First-principles data

Compound	Space group	Case	Method	Remark	Result	experiment
MoNbS6W	Cm, no. 8	-	HLE17	-	DOS within ~0.4 eV of E_F 0.352 states/eV per atom	-
Cl8HfTh	I-4m2, no. 119	-	PET-MAD-S 1.6 (machine-learned potential)	-	average volume per atom 25.2 Å³ per atom	-
Be4O3S	Amm2, no. 38	-	optB86b-vdW	-	average volume per atom 9.0 Å³ per atom	-
Cs4Mg2Zn2As3P	Fmm2	-	r²SCAN	-	compression modulus 20 GPa	-
AlBBi2Ca2O8	Cm, no. 8	-	LDA	doubtful: it includes the strain energy of another functional's geometry	formation energy referenced to the C2/m phases of CaBiBO4 and CaBiAlO4 16.68 meV per atom	-
S4SnY2	C2/m, no. 12	-	HSE06	-	average volume per atom 26.6 Å³ per atom	-
gadolinium oxide bromide	P4/nmm, no. 129	-	PBEsol	without LO-TO splitting	highest-frequency Γ mode without LO–TO splitting 593 cm-1	-
Hg4STe3	R3m, no. 160	-	PBEsol	doubtful; metallic, and in good metals electrons carry most of the heat; the lattice part leaves out scattering by electrons, so may be too high	lattice thermal conductivity in the c direction at 300 K 0.488 W/mK	-
SrPb2Te3	P-3m1	-	MS0	-	average volume per atom 35.6 Å³ per atom	-
AlBa2Cd2GaZn4	Amm2, no. 38	-	r²SCAN	-	average volume per atom 23.7 Å³ per atom	-
ZrPtSe2Te2	Cm	-	HSE06+D3(BJ)	-	calculated E_g 0.00 eV	-
germanium disulphide	P4_2/nmc, no. 137	-	r²SCAN+rVV10	-	average volume per atom 22.2 Å³ per atom	GeS2 (I-42d): volume 22.88 Å³/atom (diffraction)
F2I2PdRb2	Pmm2, no. 25	-	r²SCAN	-	average volume per atom 31.4 Å³ per atom	-
NaYO2	P63/mmc	-1% uniaxial strain along [11-20]	WC	-	calculated minimum direct band gap 4.079 eV	-
CdPb3Te4	C2/m, no. 12	-	r²SCAN	-	average volume per atom 33.1 Å³ per atom	-
ScZr2Si	I-4m2	-	PET-OMAD-S (machine-learned potential)	-	enthalpy of formation -0.42 eV atom⁻¹	-
CuRh2Ta	Pmmm, no. 47	-	MACE-MPA-0 (machine-learned potential)	-	compression modulus 219 GPa	-
Cd2CuO4Zn	P-42m, no. 111	-	PBEsol+SOC	-	magnetic moment per atom 0.12 Bohr magnetons per atom	-
AlAs2Ga2N	I-4m2, no. 119	-	SOGGA11	-	lowest optical phonon frequency at Γ (imaginary shown as negative) 49.56 cm-1	-
LiMg3O4Rb	Cm, no. 8	using the RbLiCd3O4 cell parameters	PBEsol	without LO-TO splitting	highest-frequency Γ mode without LO–TO splitting 521 cm-1	-
MgCdZnS3	P1	-	AM05	doubtful: it includes the strain energy of another functional's geometry	enthalpy of formation -0.86 eV atom⁻¹	-
CHf2	P-31m, no. 162	using the Ta2C cell parameters	PBEsol	-	lowest optical phonon frequency at Γ (imaginary shown as negative) 62.53 cm-1	-
MoPZr	P-62m, no. 189	-	HSE06	-	average volume per atom 15.7 Å³ per atom	-
MgTe2Zn	Pmc2_1, no. 26	+2.4% (100) biaxial strain	r²SCAN	-	maximum first-shell Mg–neighbour separation r_max 2.847 Å; strain along the (100) plane normal -1.786 %	-